Computed values

At the HSE06 level, a (110)-oriented CrN3TiZr surface (space group I4mm) (6.5 Å thick film) shows a magnetic moment per atom of 0.51 μB/atom. According to vdW-DF2, Al2Zn13 (space group R-3m) has a density of states within about 0.4 eV of the Fermi energy of 0.292 states/eV per atom. At the MACE-MPA-0 (machine-learned potential) level, a neutral missing As atom (site 2 of 3) in As3In8P5 (space group P3m1) (pure-element reservoirs, 48-atom supercell) shows an energy of formation of 1.95 eV. According to r²SCAN, Ti substituting for Mo in Mo3Ir (space group Pm-3n) (1 in 24) has a substitutional energy of -1.22 eV. At the HSE06 level, KNaNbOF5 (space group P4/nmm) shows a computed largest energy gap near the Fermi level of 6.467 eV and a computed electronic gap between occupied and empty levels of 6.467 eV. According to r2SCAN+D4, neutral interstitial Cs in CsLiMgS2 (space group I-4m2) (simulation box of 25 atoms) has a computed largest energy gap near the Fermi level of 3.499 eV and a computed electronic gap between occupied and empty levels of 0.000 eV. According to r²SCAN, Sn6Ge9Si (space group Cm) has a length of lattice vector a of 15.81 angstrom, a unit-cell edge length b of 4.214 angstrom and a c of 14.65 angstrom. At the LDA level, a (0001)-oriented slab of calcium metal (roughly 13 Å in thickness, outermost Ca sites occupied by Sr) shows an E_vac − E_F of 3.01 eV. At the MS2 level, Si incorporated on the O sublattice in rutile ruthenia (1 out of 16) shows a density of states within about 0.4 eV of the Fermi energy of 0.589 states/eV per atom. At the HSE12s level, Hg substituting for In (9-fold site) in Y3PtIn5 (space group P31m) (1 in 15) shows a density of states within about 0.4 eV of the Fermi energy of 0.260 states/eV per atom. According to PBEsol, CaGaNi2 (space group P63/mmc) has a density of states within about 0.4 eV of the Fermi energy of 0.613 states/eV per atom. At the HISS level, a (010)-oriented C3La2MoW surface (space group Cm) (6.8 Å thick film) shows a density of states within about 0.2 eV of the Fermi energy of 0.450 states/eV per atom. At the r²SCAN level, Li incorporated on the Fe sublattice (next to 8 Fe) in D03-ordered triiron aluminide (1 out of 24) shows a length of lattice vector a of 5.791 angstrom, a ⟨d⟩ from the doped site to its 8 NNs of 2.466 angstrom and a relative change in mean atomic volume of 0.249 %. At the PBEsol level, a (11-20)-oriented AsAuC2Mn4 surface (space group P-6m2) (5.9 Å thick film) shows a density of states within about 0.2 eV of the Fermi energy of 0.573 states/eV per atom, a spin polarisation in the vicinity of the Fermi level of -30.49 % and a maximum atom-resolved spin moment of 2.583 μB. According to r²SCAN, Cu3Na3P2S6Se2 (space group P1) has a heat of formation of -0.66 eV per atom. At the RPA@r2SCAN level, HfLi2N6Zr3 (space group Cm) shows a heat of formation of -1.56 eV per atom. At the MVS level, a (11-20) film of YNi2Ga (about 12 Å thick (on the ordered crystal's own axes)) shows an E_vac − E_F of 4.18 eV. According to PBEsol, Au4PtSc5 (space group P4/mmm) has a min. optical phonon freq. at Γ (imag. as negative) of 40.46 cm-1. At the CAM-B3LYP level, Zr incorporated on the Hg sublattice in metacinnabar (mercury(II) sulfide) (12.5% Zr doping) (remark: doubtful) shows a computed largest energy gap near the Fermi level of 1.530 eV and a computed electronic gap between occupied and empty levels of 1.530 eV. Experimentally, HgS (F-43m) has an optical gap of 0.54 eV (film, absorption edge from transmission and reflection). At the PET-MAD-S 1.6 (machine-learned potential) level, a neutral missing Sn atom (site 2 of 2) in Pt12ScSn3 (space group P4/mmm) (pure-element reservoirs, 32-atom supercell) shows an energy of formation of 2.26 eV. At the r²SCAN level, Ru substituting for Co in Mn2Fe5Co (space group I4/mmm) (1 in 4) shows a length of lattice vector a of 5.839 angstrom, a c of 5.854 angstrom, a ⟨d⟩ from the doped site to its 8 NNs of 2.598 angstrom and a relative change in mean atomic volume of 1.510 %. At the rVV10 level, Nb3ReSe8 (space group Cm) shows an atomic volume of 22.2 Å^3/atom. According to LDA, Sn incorporated on the Mg sublattice (4-fold site) in AlBa2In4Mg3 (space group C222) (1 out of 9) (remark: doubtful: it includes the strain energy of another functional's geometry) has a substitutional energy of -0.27 eV. According to HSE06, a (100)-oriented slab of F2HTl (roughly 9 angstroms thick, using the ordered phase's crystallographic axes) has a computed lowest direct band-gap energy E_dir of 4.632 eV.